Calculated properties

Compound	Space group	experimental value	Theory	Result
alpha-BaZn2As2	Pnma	-	Boltzmann equation in the hybrid HSE06	wave-like tunneling fraction of κ_L at 300 K from the Boltzmann transport equation with HSE06 7.96 %; κ_L anisotropy (max/min) at 300 K from the HSE06 phonon BTE 1.75; HSE06 Boltzmann-transport lattice thermal conductivity κ_l along the poorest-conducting direction at 300 K 1.60 W/m·K; mean frequency-normalised phonon linewidth at 300 K from HSE06 Boltzmann transport 1.97 %; average lattice thermal conductivity at 300 K from the Boltzmann transport equation (HSE06) 2.06 W/m·K; orientation-averaged phonon thermal conductivity at 300 K for a crystallite size of 50 nm, calculated with the HSE06 hybrid functional 1.3 W/m·K
CdMgGe2P4	#82	-	Boltzmann equation in the hybrid HSE06	wave-like tunneling fraction of κ_L at 300 K from the Boltzmann transport equation with HSE06 0.50 %; κ_L anisotropy (max/min) at 300 K from the HSE06 phonon BTE 1.05; HSE06 Boltzmann-transport lattice thermal conductivity κ_l along the poorest-conducting direction at 300 K 14.11 W/m·K; mean frequency-normalised phonon linewidth at 300 K from HSE06 Boltzmann transport 0.71 %; average lattice thermal conductivity at 300 K from the Boltzmann transport equation (HSE06) 14.56 W/m·K; orientation-averaged phonon thermal conductivity at 300 K for a crystallite size of 20 nm, calculated with the HSE06 hybrid functional 2.56 W/m·K
ZnAg2GeTe4	#82	-	Boltzmann equation in the hybrid HSE06	wave-like tunneling fraction of κ_L at 300 K from the Boltzmann transport equation with HSE06 5.04 %; ratio of the largest to the smallest principal lattice thermal conductivity at 300 K calculated with the HSE06 hybrid functional 1.01; smallest eigenvalue of the HSE06 κ_l tensor at 300 K 1.61 W/m·K; mean fractional phonon linewidth ⟨Γ/ω⟩ at T = 300 K from HSE06 3.4 %; average lattice thermal conductivity at 300 K from the Boltzmann transport equation (HSE06) 1.62 W/m·K
Al3ErGe3	#148	-	Boltzmann equation in the hybrid HSE06	wave-like tunneling fraction of κ_L at 300 K from the Boltzmann transport equation with HSE06 3.00 %; mean fractional phonon linewidth ⟨Γ/ω⟩ at T = 300 K from HSE06 1.1 %
Al2Cu2SeS3	#5	-	Boltzmann equation in the hybrid HSE06	wave-like tunneling fraction of κ_L at 300 K from the Boltzmann transport equation with HSE06 2.10 %; κ_L anisotropy (max/min) at 300 K from the HSE06 phonon BTE 1.11; HSE06 Boltzmann-transport lattice thermal conductivity κ_l along the poorest-conducting direction at 300 K 5.24 W/m·K; mean frequency-normalised phonon linewidth at 300 K from HSE06 Boltzmann transport 2.61 %; average lattice thermal conductivity at 300 K (HSE06) 5.55 W/m·K
V2Mg4O9	#165	-	Boltzmann equation in the hybrid HSE06	wave-like tunneling fraction of κ_L at 300 K from the Boltzmann transport equation with HSE06 19.05 %; κ_L anisotropy (max/min) at 300 K from the HSE06 phonon BTE 1.19; HSE06 Boltzmann-transport lattice thermal conductivity κ_l along the poorest-conducting direction at 300 K 4.56 W/m·K; mean fractional phonon linewidth ⟨Γ/ω⟩ at T = 300 K from HSE06 2.9 %; average lattice thermal conductivity at 300 K (HSE06) 4.85 W/m·K
La2SrO4	#227	-	Boltzmann equation in the hybrid HSE06	wave-like tunneling fraction of κ_L at 300 K from the Boltzmann transport equation with HSE06 4.54 %; κ_L anisotropy (max/min) at 300 K from the HSE06 phonon BTE 1.00; smallest eigenvalue of the HSE06 κ_l tensor at 300 K 7.80 W/m·K; mean frequency-normalised phonon linewidth at 300 K from HSE06 Boltzmann transport 2.87 %; average lattice thermal conductivity at 300 K from the Boltzmann transport equation (HSE06) 7.82 W/m·K
Gd3AlO6	Cmc21	-	Boltzmann equation in the hybrid HSE06	wave-like tunneling fraction of κ_L at 300 K from the Boltzmann transport equation with HSE06 9.32 %; mean frequency-normalised phonon linewidth at 300 K from HSE06 Boltzmann transport 2.16 %
AlZnSbTe	#160	-	Boltzmann equation in the hybrid HSE06	wave-like tunneling fraction of κ_L at 300 K from the Boltzmann transport equation with HSE06 0.26 %; κ_L anisotropy (max/min) at 300 K from the HSE06 phonon BTE 1.13; HSE06 Boltzmann-transport lattice thermal conductivity κ_l along the poorest-conducting direction at 300 K 14.23 W/m·K; mean frequency-normalised phonon linewidth at 300 K from HSE06 Boltzmann transport 0.62 %; average lattice thermal conductivity at 300 K (HSE06) 15.44 W/m·K
orthorhombic ZnSiN2	Pna21	-	Boltzmann equation in the hybrid HSE06	wave-like tunneling fraction of κ_L at 300 K from the Boltzmann transport equation with HSE06 0.41 %; κ_L anisotropy (max/min) at 300 K from the HSE06 phonon BTE 1.19; smallest eigenvalue of the HSE06 κ_l tensor at 300 K 50.8 W/m·K; mean frequency-normalised phonon linewidth at 300 K from HSE06 Boltzmann transport 0.74 %; average lattice thermal conductivity at 300 K from the Boltzmann transport equation (HSE06) 55.52 W/m·K
double perovskite WCaSr2O6	#14	-	Boltzmann equation in the hybrid HSE06	wave-like tunneling fraction of κ_L at 300 K from the Boltzmann transport equation with HSE06 15.75 %; κ_L anisotropy (max/min) at 300 K from the HSE06 phonon BTE 1.16; HSE06 Boltzmann-transport lattice thermal conductivity κ_l along the poorest-conducting direction at 300 K 2.42 W/m·K; mean fractional phonon linewidth ⟨Γ/ω⟩ at T = 300 K from HSE06 3.4 %; average lattice thermal conductivity at 300 K (HSE06) 2.6 W/m·K
Cu2ZnGeTeS3	Cm	-	Boltzmann equation in the hybrid HSE06	wave-like tunneling fraction of κ_L at 300 K from the Boltzmann transport equation with HSE06 1.97 %; κ_L anisotropy (max/min) at 300 K from the HSE06 phonon BTE 1.24; HSE06 Boltzmann-transport lattice thermal conductivity κ_l along the poorest-conducting direction at 300 K 5.33 W/m·K; mean frequency-normalised phonon linewidth at 300 K from HSE06 Boltzmann transport 3.10 %; average lattice thermal conductivity at 300 K (HSE06) 5.89 W/m·K
Hf7Ca2O16	#148	-	Boltzmann equation in the hybrid HSE06	wave-like tunneling fraction of κ_L at 300 K from the Boltzmann transport equation with HSE06 14.39 %; κ_L anisotropy (max/min) at 300 K from the HSE06 phonon BTE 1.05; HSE06 Boltzmann-transport lattice thermal conductivity κ_l along the poorest-conducting direction at 300 K 4.27 W/m·K; mean fractional phonon linewidth ⟨Γ/ω⟩ at T = 300 K from HSE06 2.8 %; average lattice thermal conductivity at 300 K (HSE06) 4.42 W/m·K
Lu2GeTe	#166	-	Boltzmann equation in the hybrid HSE06	wave-like tunneling fraction of κ_L at 300 K from the Boltzmann transport equation with HSE06 0.63 %; mean frequency-normalised phonon linewidth at 300 K from HSE06 Boltzmann transport 0.59 %
β-TiAl2O5	-	thermal conductivity 2 W/(m K)	Boltzmann equation in the hybrid HSE06	wave-like tunneling fraction of κ_L at 300 K from the Boltzmann transport equation with HSE06 8.00 %; smallest eigenvalue of the HSE06 κ_l tensor at 300 K 10.4 W/m·K; mean frequency-normalised phonon linewidth at 300 K from HSE06 Boltzmann transport 2.80 %; average lattice thermal conductivity at 300 K from the Boltzmann transport equation (HSE06) 11.43 W/m·K
chalcopyrite GaCuTe2	-	thermal conductivity 6.4 W/(m K) (chalcopyrite)	Boltzmann equation in the hybrid HSE06	wave-like tunneling fraction of κ_L at 300 K from the Boltzmann transport equation with HSE06 1.00 %; κ_L anisotropy (max/min) at 300 K from the HSE06 phonon BTE 1.05; HSE06 Boltzmann-transport lattice thermal conductivity κ_l along the poorest-conducting direction at 300 K 9.77 W/m·K; mean frequency-normalised phonon linewidth at 300 K from HSE06 Boltzmann transport 1.10 %; average lattice thermal conductivity at 300 K from the Boltzmann transport equation (HSE06) 9.94 W/m·K; orientation-averaged phonon thermal conductivity at 300 K for a crystallite size of 20 nm, calculated with the HSE06 hybrid functional 2.13 W/m·K
Mg3MoN4	Pmn21	-	Boltzmann equation in the hybrid HSE06	wave-like tunneling fraction of κ_L at 300 K from the Boltzmann transport equation with HSE06 0.74 %; κ_L anisotropy (max/min) at 300 K from the HSE06 phonon BTE 1.26; smallest eigenvalue of the HSE06 κ_l tensor at 300 K 33.09 W/m·K; mean frequency-normalised phonon linewidth at 300 K from HSE06 Boltzmann transport 0.67 %; average lattice thermal conductivity at 300 K from the Boltzmann transport equation (HSE06) 38.28 W/m·K
In3Ru	#136	thermal conductivity 2 W/(m K) (polycrystal, 290 K, steady state)	Boltzmann equation in the hybrid HSE06	wave-like tunneling fraction of κ_L at 300 K from the Boltzmann transport equation with HSE06 4.60 %; ratio of the largest to the smallest principal lattice thermal conductivity at 300 K calculated with the HSE06 hybrid functional 1.2; smallest eigenvalue of the HSE06 κ_l tensor at 300 K 3.77 W/m·K; mean fractional phonon linewidth ⟨Γ/ω⟩ at T = 300 K from HSE06 1.1 %; average lattice thermal conductivity at 300 K from the Boltzmann transport equation (HSE06) 4.28 W/m·K
B4C	Cm	B4C (R-3m): thermal conductivity 30 W/(m K) (ceramic, 298 K, approximate)	Boltzmann equation in the hybrid HSE06	wave-like tunneling fraction of κ_L at 300 K from the Boltzmann transport equation with HSE06 0.19 %; κ_L anisotropy (max/min) at 300 K from the HSE06 phonon BTE 1.17; HSE06 Boltzmann-transport lattice thermal conductivity κ_l along the poorest-conducting direction at 300 K 162.89 W/m·K; mean frequency-normalised phonon linewidth at 300 K from HSE06 Boltzmann transport 0.17 %; average lattice thermal conductivity at 300 K (HSE06) 175.52 W/m·K
CaGeB2O6	#148	-	Boltzmann equation in the hybrid HSE06	wave-like tunneling fraction of κ_L at 300 K from the Boltzmann transport equation with HSE06 2.14 %; κ_L anisotropy (max/min) at 300 K from the HSE06 phonon BTE 1.83; HSE06 Boltzmann-transport lattice thermal conductivity κ_l along the poorest-conducting direction at 300 K 8.22 W/m·K; mean frequency-normalised phonon linewidth at 300 K from HSE06 Boltzmann transport 1.10 %; average lattice thermal conductivity at 300 K (HSE06) 12.76 W/m·K
α-EuB2O4	-	-	Boltzmann equation in the hybrid HSE06	wave-like tunneling fraction of κ_L at 300 K from the Boltzmann transport equation with HSE06 5.98 %; mean fractional phonon linewidth ⟨Γ/ω⟩ at T = 300 K from HSE06 4.7 %
monoclinic NbGdO4	-	-	Boltzmann equation in the hybrid HSE06	wave-like tunneling fraction of κ_L at 300 K from the Boltzmann transport equation with HSE06 9.55 %; mean frequency-normalised phonon linewidth at 300 K from HSE06 Boltzmann transport 2.58 %
Zn2GeSiN4	#31	-	Boltzmann equation in the hybrid HSE06	wave-like tunneling fraction of κ_L at 300 K from the Boltzmann transport equation with HSE06 0.33 %; κ_L anisotropy (max/min) at 300 K from the HSE06 phonon BTE 1.26; smallest eigenvalue of the HSE06 κ_l tensor at 300 K 50.6 W/m·K; mean frequency-normalised phonon linewidth at 300 K from HSE06 Boltzmann transport 0.56 %; average lattice thermal conductivity at 300 K from the Boltzmann transport equation (HSE06) 58.43 W/m·K
8H-ZnS	P63mc	ZnS (zincblende, F-43m): thermal conductivity 26.4 W/(m K) (273 K, mineral)	Boltzmann equation in the hybrid HSE06	wave-like tunneling fraction of κ_L at 300 K from the Boltzmann transport equation with HSE06 1.44 %; κ_L anisotropy (max/min) at 300 K from the HSE06 phonon BTE 1.34; HSE06 Boltzmann-transport lattice thermal conductivity κ_l along the poorest-conducting direction at 300 K 23.70 W/m·K; mean frequency-normalised phonon linewidth at 300 K from HSE06 Boltzmann transport 1.92 %; average lattice thermal conductivity at 300 K (HSE06) 29.0 W/m·K